monoclinic Ra2YBiO6 (No. 12) by GGA-PBEsol (remark: without LO-TO splitting) => highest Γ-point phonon frequency 678 1/cm
tetragonal CaZr2Ir2 (No. 139) by GGA-PBEsol => mean atomic volume 21.9 A^3/atom
orthorhombic HgI (mercurous iodide) (No. 67) by rVV10 (remark: without LO-TO splitting) => highest Γ-point phonon frequency 116 1/cm; vs experiment: HgI (I4/mmm): highest zone-centre phonon = 194 cm⁻¹ (Raman and infrared spectroscopy)
HfPtS4 (P-3m1), +2% biaxial strain in the (0001) plane, other dimensions held by HSE06+D3 => average nearest-neighbor distance 2.467 angstrom, shortest Pt nearest-neighbour distance 2.396 angstrom, maximum distance from Pt to its first-shell neighbors 2.396 angstrom
orthorhombic InAlPBi (No. 26) by PET-OMat-S (machine-learned potential) => Hill-averaged shear modulus G_H 18.75 GPa, VRH-averaged elastic modulus E 49.54 GPa, ν_H 0.321, isotropic aggregate V_P 3.627 km s⁻¹, polycrystalline transverse sound velocity 1.861 km s⁻¹, Debye characteristic temperature from elastic data 201.3 K
hexagonal Ba2Ir (No. 186) by GGA-PBEsol => lowest zone-centre optic mode frequency (negative when imaginary) 10.84 1/cm, basal-plane resistivity due to electron-phonon scattering at 300 K 70.22 μΩ cm, c-axis ρ_e-ph at 300 K 59.29 μΩ cm, λ 0.442, mean free path l_e of conduction electrons at 300 K 4.408 nm
cubic MgTaRu2 (No. 225) by PET-OMAD-S (machine-learned potential) => Hill-averaged shear modulus G_H 91.05 GPa, VRH-averaged elastic modulus E 237.2 GPa, elastic constant C11 320.8 GPa, elastic constant C12 139.6 GPa, elastic constant C44 91.36 GPa, ν_H 0.302
cubic Co2LiSn (No. 225), on the lattice of Co2FeSn by HSE06 => calculated band gap E_g 0.00 eV
atokite (Pd3Sn), +2.4% biaxial strain in the (001) plane by GGA-PBEsol => mean atomic volume 16.0 A^3/atom; vs experiment: unstrained Pd3Sn (Pm-3m): volume = 15.71 Å³/atom (diffraction)
tetragonal HfCo2Au (No. 123) by PET-OMat-S (machine-learned potential) => elastic constant C44 112.5 GPa, ν_H 0.275, isotropic aggregate V_P 4.516 km s⁻¹, polycrystalline transverse sound velocity 2.517 km s⁻¹, Debye characteristic temperature from elastic data 342.9 K
tetragonal LaNi2Ge2 (No. 139) by r²SCAN => volumetric mass density 7.694 g/cm3, average nearest-neighbor distance 2.548 angstrom, a 4.185 angstrom, cell length c 9.894 angstrom, average distance from the Ni site to its 4 nearest neighbors 2.375 angstrom; vs experiment: a = 4.187, c = 9.918 Å (CeAl2Ga2 type)
tetragonal CdSiN2 (No. 122), -0.75% biaxial strain in the (001) plane by r²SCAN => ε_zz (z normal to the (001) plane) 1.026 %
cubic ScAlO3 (scandium aluminate) (No. 221) by r²SCAN => mean atomic volume 9.4 A^3/atom; vs experiment: ScAlO3 (Pnma): volume = 9.30 Å³/atom (293 K, diffraction)
RuZnGaAl (F-43m) by GGA-PBEsol (remark: doubtful: the cell is unstable against strain in DFT) => elastic constant C11 104.9 GPa, elastic constant C12 177.9 GPa, elastic constant C44 65.21 GPa
trigonal Pb3SSe2 (No. 164) by TASK => calculated band gap E_g 1.44 eV
cubic MgScIrNi (No. 216), on the lattice of MgScIrRh by r²SCAN+SOC => calculated band gap E_g 0.00 eV
BeZnSeTe (Pmm2), +2.4% uniaxial strain along [001] by GGA-PBEsol => elastic strain energy 2.489 meV per atom, uniaxial stress σ (positive in tension) 1.568 GPa
trigonal CsKPdC2 (No. 156), on the lattice of RbKPdC2 by mBJ => calculated lowest direct bandgap 2.344 eV
tetragonal MgSO4 (magnesium sulfate) (No. 82), -0.5% uniaxial strain along [001] by GGA-PBEsol => elastic strain energy 0.054 meV per atom, uniaxial stress σ (positive in tension) -0.076 GPa
V (Pm-3n) by LDA => density of states N(E) averaged over approximately E_F ± 0.4 eV 1.458 states/eV per atom
orthorhombic HfTe (No. 62) by HISS => mean atomic volume 23.6 A^3/atom
triclinic MgGa2Se3Te (No. 1) by HSE06 => calculated band gap E_g 2.57 eV
tetragonal Na2AgPO4 (No. 121) by AFQMC => cohesive energy of the solid 4.437 eV/atom
tetragonal Cu2MnSiSe4 (No. 121) by optB88-vdW => mean atomic volume 22.1 A^3/atom